Task: estimate the DFT (PBEsol) result for TaTiPb2O6 (space group P4/mmm, no. 123) (+1% uniaxial deformation along [100]).
Answer: volume 12.8 Å³ per atom

Q: What does HSE06@PBE give for Ga6InAlP2As6 (space group Cm, no. 8)?
A: The calculated smallest direct gap is 1.500 eV.

Task: estimate the GLLB-SC result for AlN (pressurized to 2.5 GPa).
Answer: calculated band gap 6.57 eV
Experiment gives AlN (wurtzite, P63mc) at ambient pressure a band gap of 6.2 eV (300 K, direct).

Q: What does rev-vdW-DF2 give for PtHfS2Se2 (space group P3m1, no. 156)?
A: The density is 7.565 g/cm³, the mean distance to the nearest neighbour is 2.521 Å, the lattice constant a is 3.659 Å, the lattice constant c is 11.28 Å and the mean distance from the Hf site to its 6 nearest neighbours is 2.607 Å.

Q: What does revTPSS give for AlInN2 (space group Cm, no. 8) (+1.6% (001) biaxial strain)?
A: The mean electron effective mass is 0.14 electron masses.

Q: What does optB88-vdW give for Lu2AgTl (space group Fm-3m)?
A: The volume is 23.9 Å³ per atom.

Task: estimate the HSE06@PBE result for Al3GaAs4 (space group Amm2, no. 38) (under uniaxial strain of +3% in the [100] direction, other dimensions fixed).
Answer: calculated band gap 1.58 eV
As measured, unstrained Ga0.25Al0.75As (alloy, F-43m) has a band gap of 2.0 eV (300 K, indirect, Schottky barrier photoresponse).

Q: What does WC give for spinel Co3O4 (remark: not the ground state)?
A: The net magnetic moment is 0.43 μB per atom.

Q: What does r2SCAN+D3(BJ) give for GeSi3C4 (space group Pmm2, no. 25)?
A: The formation energy is -0.21 eV per atom.

Task: estimate the PET-MAD-S 1.6 (machine-learned potential) result for fluorite-type CoSi2 (space group Fm-3m, no. 225) (-1% uniaxial deformation along [111]).
Answer: energy relative to the unstrained cell 0.928 meV/atom and uniaxial stress, positive in tension -2.322 GPa

Task: estimate the MS2 result for Al.
Answer: density of states within about 0.2 eV of the Fermi level 0.379 states/eV per atom and mean Fermi velocity 15.10 10⁵ m/s

Task: estimate the DFT-LDA result for WSiC2 (space group P3m1, no. 156) (remark: doubtful: it includes the strain energy of another functional's geometry).
Answer: formation energy 0.26 eV per atom

Q: What does r2SCAN meta-GGA give for Pd6LiNa (space group C2/m, no. 12) (-2% (001) biaxial strain)?
A: The density of states within about 0.2 eV of the Fermi level is 1.117 states/eV per atom, the energy relative to the unstrained cell is 5.778 meV/atom and the mean in-plane stress, positive in tension is -3.082 GPa.

Task: estimate the DFT (PBEsol) result for TiAg2BaSe4 (space group I222, no. 23) (-3% (010) biaxial strain).
Answer: energy relative to the unstrained cell 7.687 meV/atom and mean in-plane stress, positive in tension -1.560 GPa

Task: estimate the HSE03 result for TiZrBa2O6 (space group P4/mmm, no. 123) (pressurized to 8 GPa).
Answer: calculated band gap 3.67 eV
When TiZrBa2O6 (alloy, Pm-3m) at ambient pressure is measured, the band gap is 3.3 eV (diffuse reflectance).

Task: estimate the HSE06@PBE result for AlGa2As3 (space group Cc, no. 9).
Answer: calculated band gap 1.78 eV